MgAg2SnSe4 (C2/m)
functional: PBEsol
theoretical energy band gap: 0.0 eV

Co4NiSi10 (R-3m), (10-10)-plane biaxial strain: +2.4%
functional: LDA
atomic volume: 13 Å³ per atom

infinite-layer CaCoO2 (P4/mmm), under uniaxial strain of +1% in the [100] direction
functional: PET-OMat-S (machine-learned potential)
energy difference ΔE with respect to the unstrained lattice: 0.394 meV/atom
uniaxial stress σ (positive in tension): 0.981 GPa

NbHf2C2N (P3m1)
functional: r2SCAN
theoretical energy band gap: 0.0 eV

Ba2In2O5 (barium indium oxide) (Ima2)
functional: PBEsol
a-axis length: 16.59 Å
b: 6.141 Å
lattice constant c: 5.960 Å
ρ_calc: 6.393 g cm⁻³
average nearest-neighbor distance: 2.211 Å
minimum pair distance r_min around In sites: 2.044 Å
experiment: a = 16.754, b = 6.105, c = 5.973 Å (diffraction, on the paper's own axes)

InPS4 (I-4)
functional: AM05
theoretical energy band gap: 2.4 eV
experiment: band gap = 3.44 eV

Sr2ZrSnO6 (I4/m)
functional: PBE
remark: without LO-TO splitting
top zone-centre optical mode: 751 cm-1

HgBa2MnO4 (P4/mmm)
functional: PBEsol
remark: doubtful
lattice constant c: 9.632 Å

Heusler VNi2Sn
functional: revPBE
net spin moment: 0.0 μ_B/atom

ordered Si0.25Ge0.75C (P-43m), (111)-plane biaxial strain: +3%
functional: PBEsol
energy difference ΔE with respect to the unstrained lattice: 30.31 meV/atom
avg. in-plane stress (+ = tension): 13.37 GPa

YScAlN3 (Cm), under uniaxial strain of +1% in the [010] direction
functional: PBEsol
remark: doubtful
CBM effective mass: 0.29 m0

ZrTe2 (zirconium(IV) telluride), two-dimensional crystal, uniaxially strained by +0.5% along a shortest lattice vector
functional: PBEsol
average nearest-neighbor distance: 2.876 Å
thickness between the outermost atoms: 3.624 Å
shortest Te nearest-neighbour distance: 2.876 Å
maximum distance from Te to its first-shell neighbors: 2.879 Å
in-plane strain perpendicular to the loading direction: -0.112 %